First-principles data

| formula | space group | system | functional | result | measured |
|---|---|---|---|---|---|
| trigonal germanium(II) sulfide | P3m1 | - | rVV10 | cell length a 3.602 Å; c-axis length 4.294 Å; ρ 3.602 g/cm^3; average nearest-neighbor distance 2.483 Å | GeS (amorphous): density 3.31 g/cm³ (red-brown form, specific gravity) |
| monoclinic O₈Sr₂Zr₃ | C2/m | - | r²SCAN | atomic volume 15 Å^3/atom | - |
| MgHfN2 | R-3m | - | PBEsol on HSE06 bands+SOC | 300 K electron mobility averaged over x, y and z 274.3 cm²/(V s); electron mobility perpendicular to the c axis at 300 K 281.5 cm²/(V s); c-axis electron mobility μ_n (300 K) 259.9 cm²/(V s); μ_e along the stress axis at 300 K 259.9 cm²/(V s); average electron mobility perpendicular to the stress at 300 K 281.5 cm²/(V s); 300 K hole mobility μ_p, avg. over crystal directions 103.2 cm²/(V s) | - |
| La5ScIn2N2 | I4/mmm | - | LDA | formation energy from the elements -1.0 eV/atom | - |
| monoclinic I₂MoO₂ | C2/c | P = 2 GPa | r2SCAN+rVV10 | cell length a 16.73 Å; lattice parameter b 3.887 Å; c-axis length 7.391 Å; ρ 5.410 g/cm^3; average nearest-neighbor distance 2.144 Å; shortest O–X distance (X in the first shell) 1.730 Å | - |
| RbKAuAs | Ama2 | at 3 GPa | PBEsol | lowest optical-branch frequency at the BZ center (negative for an imaginary mode) 48.42 1/cm | - |
| tetragonal Al₂InMn | I4/mmm | - | PBEsol | atomic volume 16 Å^3/atom | - |
| monoclinic Ag₂CdGeSe₂Te₂ | C2 | -1% uniaxial deformation along [010] | HSE06 | computed energy gap 0.7 eV | - |
| orthorhombic Ba₂O₅W | Pnma | +2.4% uniaxial deformation along [100] | RS-DDH | computed minimum direct energy gap 5.026 eV | unstrained Ba2O5W (Pnma): band gap 3.9 eV (powder, UV-vis diffuse reflectance) |
| tetragonal AsBrCd₂ | I4̄2d | - | r²SCAN | atomic volume 31 Å^3/atom | - |
| trigonal MoNb₂P₄Ta | P3m1 | cell parameters taken from TaW₂MoP₄ | HSE06 | computed energy gap 0.0 eV | - |
| YAgSe2 | C2/m | - | r²SCAN | computed minimum direct energy gap 2.136 eV | - |